CoCuS$_{2}$ (P2$_{1}$/m) was studied in SCAN+rVV10, where its volume equals 15.9 Å3/atom.
Zn2Si2PAs3 (C2) (+1% biaxial strain in the (001) plane) was studied in PBEsol (remark: without LO-TO splitting), where its ω$_{max}$(Γ) equals 441 cm-1.
Within PBEsol, RuCuAl (P4/nmm) (on the lattice of FeCuAl) is found to have a density of states within about 0.2 eV of the Fermi energy of 0.730 states/eV per atom.
Measurements on unstrained BAs (F-43m) find a volume of 13.63 Å³/atom (diffraction). Within GFN1-xTB (tight binding), wurtzite BAs (ε$_{biax}$ = +0.5% in the (10$\bar{1}$0) plane) is found to have a volume of 13.2 Å3/atom.
RuPbTeO$_{6}$ (P312) was studied in LAK (remark: doubtful: it includes the strain energy of another functional's geometry), where its ΔH$_{f}$ equals -1.37 eV atom⁻¹.
InAlZn$_{4}$Sr$_{2}$Si$_{2}$ (C2) was studied in OFR2, where its density of states within about 0.4 eV of the Fermi energy equals 0.232 states/eV per atom and its energy of mixing ΔE$_{mix}$ (reference states: SrZn$_{2}$AlSi and SrZn$_{2}$InSi, both in space group Imm2) equals 0.411 meV per atom.
ZnRb$_{2}$GeSe$_{4}$ (I$\bar{4}$2m) was studied in TM, where its volume equals 27.2 Å3/atom.
MgZr$_{4}$Sc (Cmmm) was studied in LDA (remark: doubtful: it includes the strain energy of another functional's geometry), where its ΔH$_{f}$ equals 0.04 eV atom⁻¹.
Rh$_{5}$Ta$_{3}$ (Amm2) was studied in PBEsol, where its calculated VBM–CBM gap equals 0.00 eV.
Measurements on CuInSe2 (I-42d) find a band gap of 1.01 eV (chalcopyrite, quoted experimental gap-composition relation). Within HSE06, chalcopyrite CuInSe2 (I-42d) is found to have a calculated VBM–CBM gap of 0.76 eV.
RhCaN (P4$_{2}$/mmc) was studied in PBEsol, where its density of states within about 0.4 eV of the Fermi energy equals 0.448 states/eV per atom.
AlGaCuTi (Pmmm) was studied in r2SCAN, where its density of states within about 0.2 eV of the Fermi energy equals 0.413 states/eV per atom, its mean Fermi velocity ⟨v$_{F}$⟩ equals 4.963 10⁵ m/s, its intraband plasma frequency ω$_{p}$ (isotropic average) equals 4.702 eV and its orientationally averaged ρλ figure of merit equals 13.46 10⁻¹⁶ Ω m².
Within HSE12s, BaAu2Ga2 (I4/mmm) (remark: without LO-TO splitting) is found to have an ω$_{max}$(Γ) of 160 cm-1.
CaB$_{2}$S$_{4}$ (Cccm) was studied in HISS+SOC, where its volume equals 17.9 Å3/atom.
Within r2SCAN+rVV10, Cu$_{7}$Ag (P4/mmm) is found to have a density of states within about 0.2 eV of the Fermi energy of 0.283 states/eV per atom.
Pb$_{2}$TiO$_{6}$ (P$\bar{3}$1m) was studied in WC, where its Θ$_{D}$ (elastic) equals 425.7 K.